{"formula": "Sc₄FeAl₃", "sg": "Im-3m, no. 229", "xc": "r²SCAN", "ρ [g/cm3]": 3.52, "signed distance to the hull of all other phases (positive above) [meV atom⁻¹]": 49, "cohesive energy [eV/atom]": 4.30, "density of states at the Fermi energy [per eV per atom]": 0.47}
{"formula": "CaAg6Si2", "sg": "P4/mmm", "xc": "r²SCAN", "volume per atom [Å^3/atom]": 18.4}
{"formula": "FeCuSn", "sg": "P4/nmm, no. 129", "xc": "r²SCAN", "ρ [g/cm3]": 8.46, "signed distance to the hull of all other phases (positive above) [meV atom⁻¹]": 100, "cohesive energy [eV/atom]": 3.84, "density of states at the Fermi energy [per eV per atom]": 0.47}
{"formula": "K₄Fe₂O₅", "sg": "P2₁/c, no. 14", "xc": "r2SCAN+U", "net spin moment [μB per atom]": 0.00}
{"formula": "Ni₃Si₂", "sg": "Cmcm, no. 63", "xc": "GGA-PBEsol", "net spin moment [μB per atom]": 0.00}
{"formula": "BaHoAgS₃", "sg": "C2/m, no. 12", "xc": "HSE", "remark": "4f levels left out", "theoretical minimum vertical gap between the valence and conduction bands [eV]": 1.92, "theoretical band gap with SOC [eV]": 1.85}
{"formula": "TaV₁₅P₆₄", "sg": "C2, no. 5", "xc": "r²SCAN", "volume per atom [Å^3/atom]": 16.6}
{"formula": "Sc₄TaN₅", "sg": "P6₃/mmc, no. 194", "case": "(10-11) facet", "xc": "r2SCAN+rVV10", "E_surf [J/m²]": 2.70}
{"formula": "wurtzite-stannite Cu2ZnGeS4", "sg": "Pmn21", "xc": "HSE06+D3", "theoretical minimum vertical gap between the valence and conduction bands [eV]": 1.99, "theoretical band gap with SOC [eV]": 1.99, "ρ [g/cm3]": 4.50, "signed distance to the hull of all other phases (positive above) [meV atom⁻¹]": 5, "observed": "smallest direct gap = 2.38 eV (300 K, electrolyte electroreflectance), band gap = 2.1 eV (orthorhombic), density = 4.37 g/cm³ (orthorhombic, experimental density)"}
{"formula": "LaBN₂", "sg": "P-1, no. 2", "xc": "HSE", "theoretical minimum vertical gap between the valence and conduction bands [eV]": 3.43, "theoretical band gap with SOC [eV]": 3.21}
{"formula": "BaSn3O4", "sg": "R-3m", "xc": "r²SCAN", "E_f [eV/atom]": -1.68}
{"formula": "Y₄InN₃", "sg": "P6₃/mmc, no. 194", "xc": "r²SCAN", "γ (most stable face and termination) [J/m²]": 1.34, "electron work function for the energetically most favorable surface orientation and termination [eV]": 4.39}
{"formula": "LuMgCuAs2", "sg": "P3m1", "xc": "r2SCAN+rVV10", "E_f [eV/atom]": -0.92}
{"formula": "Ta₂Au", "sg": "P4₂/mnm, no. 136", "xc": "r²SCAN", "net spin moment [μB per atom]": 0.00}
{"formula": "Bi₆Ti₃WO₁₈", "sg": "P1, no. 1", "xc": "r²SCAN", "ρ [g/cm3]": 8.44, "signed distance to the hull of all other phases (positive above) [meV atom⁻¹]": 0, "cohesive energy [eV/atom]": 5.25}
{"formula": "HoTcAl", "sg": "Imma, no. 74", "xc": "GGA-PBEsol", "remark": "4f moments left out", "net spin moment [μB per atom]": 0.00}
{"formula": "ScAsS", "sg": "Pnma, no. 62", "xc": "r²SCAN", "bulk modulus K [GPa]": 54}
{"formula": "Ti₄N₅", "sg": "I4/m, no. 87", "xc": "GGA-PBEsol", "ρ [g/cm3]": 4.84, "signed distance to the hull of all other phases (positive above) [meV atom⁻¹]": 70, "density of states at the Fermi energy [per eV per atom]": 0.21}
{"formula": "alpha-bismuth niobate", "case": "(010) facet", "xc": "band alignment in G0W0 (on r2SCAN's bands)", "remark": "about 2.0 eV more on a face of like energy", "E_vac − E_VBM at the G0W0 level [eV]": 6.19, "EA (G0W0, most stable surface) [eV]": 1.72}
{"formula": "PdAl₇Ru₈O₃₂", "sg": "P-1, no. 2", "xc": "r²SCAN", "shear modulus [GPa]": 111, "modulus of elasticity [GPa]": 287}
{"formula": "SiS2", "sg": "P63mc", "xc": "r2SCAN+rVV10", "ρ [g/cm3]": 2.79, "signed distance to the hull of all other phases (positive above) [meV atom⁻¹]": 100, "cohesive energy [eV/atom]": 4.30, "observed": "SiS2 (Ibam): density = 2020 kg/m³ (298 K), cohesive energy = 4.21 eV per atom (heats of formation)"}
{"formula": "anglesite (lead sulfate)", "sg": "Pnma, no. 62", "xc": "HSE", "theoretical minimum vertical gap between the valence and conduction bands [eV]": 6.00}
{"formula": "BaTa₂V₂O₁₁", "sg": "R-3m, no. 166", "case": "(0001) facet", "xc": "RPBE", "RPBE Ead(OH) [eV]": 2.22}
{"formula": "Rh₇Sb", "sg": "Fm-3m, no. 225", "xc": "r²SCAN", "bulk modulus K [GPa]": 253}